KNa₇ (space group Fm3̄m, cubic) | r2SCAN meta-GGA | formation enthalpy: 0.0 eV/atom
Bi₃In₇S₁₈SbTl (space group Pm, monoclinic) | HSE06+D3 | net magnetic moment μ: 0.0 Bohr magnetons per atom
Sc7O6N2 (space group Cmcm), (001) surface | r2SCAN meta-GGA | work function: 2.2 eV
Hf₂NSb (space group P6₃/mmc, hexagonal) | r2SCAN meta-GGA | bulk modulus B0: 163 GPa
Mn4AlBi4 (space group I4/m) | r2SCAN meta-GGA | average volume per atom: 23 Å³/atom
Bi₃PbTe₆ (space group R3̄m, rhombohedral) | r²SCAN+rVV10 | bulk modulus B0: 33 GPa
Ge₃LiN₅Zn (space group P2₁, monoclinic) | r2SCAN meta-GGA | bulk modulus B0: 153 GPa
Pb₁₅Te₁₆Tl (space group Im3̄m, cubic) | r2SCAN meta-GGA | G-modulus: 22 GPa | Young's modulus (Y): 56 GPa
Nb₄O₂₁SnTa₄ (space group P2/c, monoclinic) | r2SCAN meta-GGA | formation enthalpy: -2.9 eV/atom
tetragonal perovskite O₃PbV | HSE06 hybrid DFT | average volume per atom: 14 Å³/atom; vs measured: volume = 13.53 Å³/atom (300 K, diffraction)
Bi₂O₁₅Zr₆ (space group P2₁, monoclinic) | r2SCAN meta-GGA | crystallographic density Dx: 6.73 g/cm^3 | energy relative to the most stable decomposition products: 37 meV per atom | cohesion energy: 6.71 eV/atom
(010)-oriented CuInSSe₂Zr surface (space group Cmcm, orthorhombic) | r²SCAN+rVV10 | ionization energy: 4.7 eV
RePd2 (space group P-3m1) | r2SCAN meta-GGA | formation enthalpy: 0.1 eV/atom
As₁₅MoTc₇Te (space group Pm, monoclinic) | optB88-vdW | crystallographic density Dx: 7.69 g/cm^3 | energy relative to the most stable decomposition products: 73 meV per atom | electronic density of states at the Fermi level N(EF): 0.83 per eV per atom
(001)-oriented CrO₃₃Ta₁₂ surface (space group C2, monoclinic), NSP calculation | r2SCAN meta-GGA (remark: may be polar) | γ_surf: 1.4 J/m2
Mg₆N₁₆Ti₉ (space group P2, monoclinic) | HSE06 hybrid DFT | theoretical smallest direct gap: 0.81 eV | crystallographic density Dx: 4.38 g/cm^3 | energy relative to the most stable decomposition products: 72 meV per atom
S₅Ti (space group Cmcm, orthorhombic) | r²SCAN+rVV10 | crystallographic density Dx: 2.84 g/cm^3 | energy relative to the most stable decomposition products: 103 meV per atom | cohesion energy: 4.05 eV/atom | electronic density of states at the Fermi level N(EF): 0.00 per eV per atom
Al₁₆O₃₂Sn₇Zn (space group Pm, monoclinic) | r²SCANh | theoretical band gap: 4.5 eV
CaZr₃₅ (space group P6/mmm, hexagonal) | r2SCAN meta-GGA | net magnetic moment μ: 0.0 Bohr magnetons per atom
(001)-oriented Co₂NbSi₂V surface (space group P4̄m2, tetragonal), NSP calculation | r2SCAN meta-GGA (remark: may be polar) | γ_surf: 2.9 J/m2
Al₂LuS₂Te₂ (space group R3̄m, rhombohedral) | HSE06+D3 | average volume per atom: 27 Å³/atom
alpha-iron sesquioxide | HSE06 hybrid DFT | average volume per atom: 10 Å³/atom; vs measured: volume = 10.06 Å³/atom (diffraction)
CaSc22TcSe24S24 (space group P1) | r2SCAN meta-GGA | theoretical band gap: 0.6 eV
InAl3Sb4 (space group I-42m), interstitial H | the study of a defect in HSE06 (with r²SCAN's lattice and size correction) | EC − ED (HSE06): 0.85 eV | EA − E_VBM of the defect (HSE06): 0.74 eV | deepest defect level from the nearest band edge (HSE06): 0.74 eV | HSE06 formation energy of H_i⁺ at the VBM (H₂ gas reference): 1.23 eV
LiZn2Ta2F15 (space group R-3c) | G0W0 with the Bethe-Salpeter equation (from r²SCAN) | theoretical optical energy gap from BSE on top of G0W0: 7.39 eV | lowest G₀W₀-BSE excitation energy at Q = 0: 7.40 eV | theoretical exciton binding energy included in the optical gap: 1.50 eV
Sr2Ca2GeTe2 (space group Fdd2), (311) surface | r²SCAN+rVV10 (remark: may be polar) | γ_surf: 0.7 J/m2
B₆N₆Zn (space group Pmm2, orthorhombic) | r2SCAN meta-GGA | net magnetic moment μ: 0.0 Bohr magnetons per atom
BaN₅O₃Ti₅Zr (space group I4/mmm, tetragonal) | r2SCAN meta-GGA | surface energy γ of the lowest-energy face in its most stable termination: 0.58 J/m2 | work function of the most stable termination of the lowest-energy surface: 1.00 eV
L21 Co₂LuSn | r2SCAN meta-GGA | bulk modulus B0: 117 GPa
S₃₈Ta₆V₁₃W (space group P3̄, trigonal) | r2SCAN meta-GGA | net magnetic moment μ: 0.3 Bohr magnetons per atom
F₉IrTa (space group P1̄, triclinic) | r²SCAN+D4 | average volume per atom: 14 Å³/atom
Hf3GeO8 (space group P-43m), no spin | r2SCAN meta-GGA | average volume per atom: 11 Å³/atom